TaIrCo4 (space group F-43m); MACE-MPA-0 (machine-learned potential); longitudinal speed of sound in a polycrystal 5.290 km/s; transverse speed of sound in a polycrystal 2.749 km/s; elastic Debye temperature 395.2 K
RuSrBa2S6 (space group R-3, No. 148); PBEsol+SOC; density of states within about 0.2 eV of the Fermi level 0.970 states/eV per atom; largest spin moment on one atom 1.191 μB; largest orbital moment on one atom, in size 0.009 μB
In4P2BiSb (space group Pmm2, No. 25); GGA-PBEsol; volume 30.4 Å³ per atom
GaLuB2O6 (space group R-3, No. 148), under biaxial strain of -3% in the (0001) plane; r²SCAN; lattice constant a 4.597 Å; lattice constant c 15.78 Å; density 6.250 g/cm³; mean distance to the nearest neighbour 1.512 Å; shortest distance from O to its first shell of neighbours 1.367 Å; longest distance from O to its first shell of neighbours 1.367 Å
Ni5PdFe3Mn (space group Pmm2, No. 25); r²SCAN (remark: doubtful: it relaxed to a cell whose proportions differ from the given one's by over 8%); longitudinal speed of sound in a polycrystal 5.570 km/s; transverse speed of sound in a polycrystal 2.849 km/s; elastic Debye temperature 416.8 K
Zn2Be4Se5Te (space group P3m1, No. 156), under biaxial strain of -0.5% in the (0001) plane; PET-OMAD-S (machine-learned potential); volume 19.4 Å³ per atom
Co2BaSi (space group P6_3/mmc, No. 194), under biaxial strain of -3.6% in the (0001) plane; HSE12; net moment 0.90 μB per atom
Nb4Ta3 (space group I4/mmm, No. 139); GGA-PBEsol; energy of formation 0.00 eV per atom
Au2SiSe3 (space group Cc, No. 9); DFT-LDA; mean electron mass 0.43 electron masses
hcp Ru (space group P63/mmc); SCAN; density of states within about 0.2 eV of the Fermi level 0.733 states/eV per atom; mean Fermi velocity 7.286 10⁵ m/s
ZrSi5N8 (space group F-43m); GGA-PBEsol; density 4.431 g/cm³; mean distance to the nearest neighbour 1.860 Å; lattice constant a 8.017 Å; mean distance from the Zr site to its 4 nearest neighbours 1.976 Å
NaIBr2 (space group R-3m, No. 166); SCAN; mean electron mass 0.46 electron masses
C19H14F6N2 (space group P-1, No. 2); r2SCAN+D3(BJ) (remark: doubtful: the cell isn't fully relaxed); volume 10.0 Å³ per atom [expt.: volume 10.38 Å³/atom (90 K, diffraction)]
AlHf4C2Se (space group P-6m2, No. 187), under biaxial strain of +0.75% in the (0001) plane; PET-MAD-S 1.6 (machine-learned potential); energy relative to the unstrained cell 1.629 meV/atom; mean in-plane stress, positive in tension 2.143 GPa
IrRu2O6 (space group P-3m1, No. 164), (0001) biaxial strain, ε∥ = +1.6%, ε⊥ = 0; r²SCAN; density of states within about 0.2 eV of the Fermi level 0.335 states/eV per atom; mean in-plane stress, positive in tension 10.52 GPa
Al2Co2Ir2CuHf (space group P-4m2, No. 115), under biaxial strain of -3% in the (001) plane; PBEsol+DMFT; largest lasting moment of a d shell in the paramagnet 0.291 μB; largest instantaneous moment of a d shell 1.415 μB; mass enhancement of the quasiparticles 1.524
Ru2B3 (space group P6_3/mmc, No. 194); vdW-DF-cx; density of states within about 0.2 eV of the Fermi level 0.208 states/eV per atom
iron antimonate (FeSbO4) (space group I4_1md, No. 109), ferromagnetic configuration; DFT-LDA; net moment 0.48 μB per atom
NiPt (space group Pmma), at 3 GPa; GGA-PBEsol; net moment 0.49 μB per atom [expt.: NiPt (disordered, Fm-3m) at ambient pressure: saturation moment per atom 0.25 μB (disordered, vibrating sample magnetometer)]
fluorite calcium fluoride, uniaxially strained by +1% along [111]; r²SCAN; mean electron mass 0.56 electron masses
PdNi3Au3In3 (space group P3m1); r2SCAN+rVV10; density of states within about 0.2 eV of the Fermi level 0.496 states/eV per atom
C4H7BrINS2 (space group Cc, No. 9); r2SCAN+D3(BJ); hole mass (harmonic mean over directions) 2.232 m_e
PbFe5 (space group P4/mmm, No. 123), AFM, alternating (110) planes; r²SCAN; volume 14.5 Å³ per atom
Zr2Ta2Se7Te (space group Pm); rev-vdW-DF2; density of states within about 0.4 eV of the Fermi level 0.428 states/eV per atom